Computed values

compound  symmetry  case  functional  remark  result  expt.
Ba2YCu4O8  Cmmm, orthorhombic  -  r²SCAN0  -  heat of formation -1.94 eV/atom  -
wolframite-type MgWO4  P2/c, monoclinic  -  PET-MAD (a learned potential that was trained on r²SCAN), at its own relaxed structure and not DFT's  -  cell volume per atom 10.9 A^3/atom  volume = 11.00 Å³/atom (diffraction)
CuFeSe2  P-42m, tetragonal  -  HSEsol  -  calculated direct gap Eg^dir 1.57 eV  -
Eu9MgB20O41S2  P63/m  -  BLYP  -  lattice constant a 8.433 angstrom; c 25.492 angstrom  -
1T-ZrSe2  -  -  HSEsol  without LO-TO splitting  highest optical phonon frequency at Γ 262 cm-1  -
B4C  Cm, monoclinic  using the r²SCAN-relaxed structure  RPA  -  heat of formation -0.14 eV/atom  B4C (R-3m): formation enthalpy = -0.147 eV/atom (298 K)
grossite (CaAl4O7)  -  -  optB88-vdW  -  lattice constant a 12.870 angstrom; b-axis lattice constant 8.920 angstrom; c 5.475 angstrom; lattice parameter β 105.86 °  a = 12.886, b = 8.883, c = 5.442 Å (295 K, powder X-ray diffraction, on the paper's own axes)
tetragonal Fe2B  I4/mcm  -  revPBE  -  cell volume per atom 9.2 A^3/atom  volume = 9.24 Å³/atom (diffraction)
M-type hexaferrite BaFe12O19  -  -  DFT (PBE)  -  spin magnetic moment of Fe 3.56 μ_B; spin magnetic moment of O 0.40 μ_B  ordered moment = 4.27 μB (single crystal, for Fe, 4 K, single-crystal neutron diffraction)
rhombohedral Sm  -  -  BEEF-vdW  -  cell volume per atom 34.0 A^3/atom  volume = 33.12 Å³/atom (diffraction)
zircon LuVO4  -  -  optB86b-vdW  -  calculated direct gap Eg^dir 2.89 eV  band gap = 3.8 eV (single crystal)
CaZn2N2  P-3m1, trigonal  -  r²SCAN+D4  -  lattice constant a 3.429 angstrom; c 5.955 angstrom  a = 3.464, c = 6.01 Å (powder X-ray diffraction)
olivine-type Cd2GeO4  Pnma, orthorhombic  -  HSE06 hybrid DFT  -  heat of formation -1.42 eV/atom  -
Zn2In2S5  R3m, rhombohedral  -  DFT (PBE)  -  heat of formation -0.61 eV/atom  -
chalcopyrite MgSiP2  I-42d, tetragonal  -  revTPSS  -  cell volume per atom 20.9 A^3/atom  volume = 20.65 Å³/atom (diffraction)
orthorhombic Ruddlesden–Popper La4Ni3O10  Cmce, orthorhombic  -  B3LYP  -  cell volume per atom 12.7 A^3/atom  volume = 12.16 Å³/atom (diffraction)